First-principles data

cubic Al3TiN4 in Pm-3m by GGA-PBE → average DOS within approximately ±0.2 eV of the Fermi level 0.178 states/eV per atom
C, ultrathin sheet by GGA-PBEsol → lowest zone-center optical phonon frequency (negative if imaginary) 878.3 cm^-1
hexagonal Cr4BaO9 in P-6c2 by PBE+U → magnetic moment 0.57 μ_B/atom
tetragonal ordered Hf0.75Zr0.25O2 in I-42m, biaxial ε∥ = -2.4%, (100) plane by PET-OMAD-S (machine-learned potential) → volume 10.5 Å³/atom
calcite-type MgCO3, 5 GPa by MACE-MPA-0 (machine-learned potential) → volume 9.3 Å³/atom; vs measured: MgCO3 (R-3c) at ambient pressure: volume 9.29 Å³/atom (diffraction)
Pb2SSe in R-3m by HSE06@PBE → calculated direct gap Eg,dir 0.579 eV; vs measured: PbS0.5Se0.5 (alloy, Fm-3m): band gap 0.33 eV (300 K)
hexagonal WReS2Se2 in P-6m2 by LDA → average DOS within approximately ±0.2 eV of the Fermi level 0.536 states/eV per atom, maximum local spin moment 0.000 μ_B
rhombohedral Ni2TiSrAs2 in R3m by PET-OMat-S (machine-learned potential) → VRH shear modulus G 41.62 GPa, Young's modulus (Voigt–Reuss–Hill average) 106.8 GPa, elastic constant C11 159.1 GPa, elastic constant C12 53.69 GPa, elastic constant C13 51.64 GPa, elastic constant C33 115.7 GPa
InGaAsSb in R3m, +3.6% biaxial strain in the (0001) plane by MACE-MPA-0 (machine-learned potential) → lowest zone-center optical phonon frequency (negative if imaginary) 47.79 cm^-1
α-quartz SiO2 in P3221, +3% biaxial strain in the (0001) plane by non-SCC DFTB (tight binding) → elastic strain energy 4.945 meV/atom, average in-plane stress (σxx + σyy)/2 (tensile > 0) 2.025 GPa
GaTe, sheet by HSE06@PBE → E_vac − E_VBM 5.67 eV
A15 IrTi3, biaxial ε∥ = -1%, (111) plane by GGA-PBE → volume 15.7 Å³/atom; vs measured: unstrained IrTi3 (Pm-3n): volume 15.71 Å³/atom (diffraction)
tetragonal SnRuPb2O6 in P4/mmm by SevenNet-l3i5 (machine-learned potential) (remark: without LO-TO splitting) → highest phonon wavenumber at q = 0 (without LO–TO splitting) 711 cm^-1
monoclinic ordered Al0.25Ga0.75Te0.375Se0.375S0.25 in Pm, 1.5 GPa by r²SCAN+D3(BJ) → volume 24.8 Å³/atom
orthorhombic NaGeNO in Pca21, sheared by +3% between the [001] and [010] axes by HSEsol → calculated direct gap Eg,dir 4.408 eV
Li3Fe3PdO8 in R-3m, +0.8% biaxial strain in the (0001) plane by GGA-PBEsol → magnetic moment 0.98 μ_B/atom
rhombohedral ZnSiN2 in R-3m by GGA-PBEsol → elastic Debye temperature θD 752.5 K
orthorhombic Be3HgS2Se2 in Pmm2, biaxial ε∥ = -2%, (010) plane by r²SCAN (remark: doubtful) → hole conductivity effective mass (directional harmonic mean) 0.670 m0
orthorhombic ordered GeS0.75Se0.25 in Cmmm by GGA-PBE → volume 20.9 Å³/atom
tetragonal VInSrO4 in I4mm, 7.5 GPa by SCAN (remark: doubtful: the cells may be in different spin or electronic states, so their differences needn't come from the stated change) → magnetic moment 0.21 μ_B/atom
tetragonal ordered Mg0.5Hg0.5S in P-4m2 by PBE+D4 → hole conductivity effective mass (directional harmonic mean) 0.342 m0
monoclinic Ge2Si in C2/m, +1% biaxial (001) strain at constant perpendicular cell length by GFN1-xTB (tight binding) → elastic strain energy 2.450 meV/atom, average in-plane stress (σxx + σyy)/2 (tensile > 0) 1.621 GPa
monoclinic InScLa2O6 in P21/c by MACE-MPA-0 (machine-learned potential) → formation energy per atom -3.19 eV atom⁻¹
tetragonal ordered Sc0.5In0.5N in P4/mmm by r²SCAN → formation energy per atom -1.03 eV atom⁻¹